Simulation summary

## 3R-tungsten disulfide, ε_[11-20] = +1%, uniaxial
GFN1-xTB (tight binding) results
remark: doubtful: it relaxed to a cell whose proportions differ from the given one's by over 8%
volume: 17 Å^3/atom
experimental value: unstrained WS2 (R3m): volume = 17.74 Å³/atom (diffraction)

## B2 CoAl (Pm-3m)
MS2 results
volume: 11 Å^3/atom

## hafnium germanate (Cmmm, #65)
WC results
volume: 11 Å^3/atom
experimental value: HfGeO4 (I41/a): volume = 10.34 Å³/atom (diffraction)

## CsO4Rb2Re (I-4, #82), ε_biax = +1.6% in the (001) plane
DFT-PBEsol results
volume: 22 Å^3/atom

## YGaGe2 (P4/mmm)
MACE-MPA-0 (machine-learned potential) results
volume: 20 Å^3/atom

## Mo3TaW (I4mm, #107)
DFT-r2SCAN results
volume: 16 Å^3/atom

## Au3NbTe4 (P-43m, #215)
DFT-PBEsol results
volume: 30 Å^3/atom

## Pb2S2SnTe (P-3m1, #164)
DFT (LDA) results
volume: 26 Å^3/atom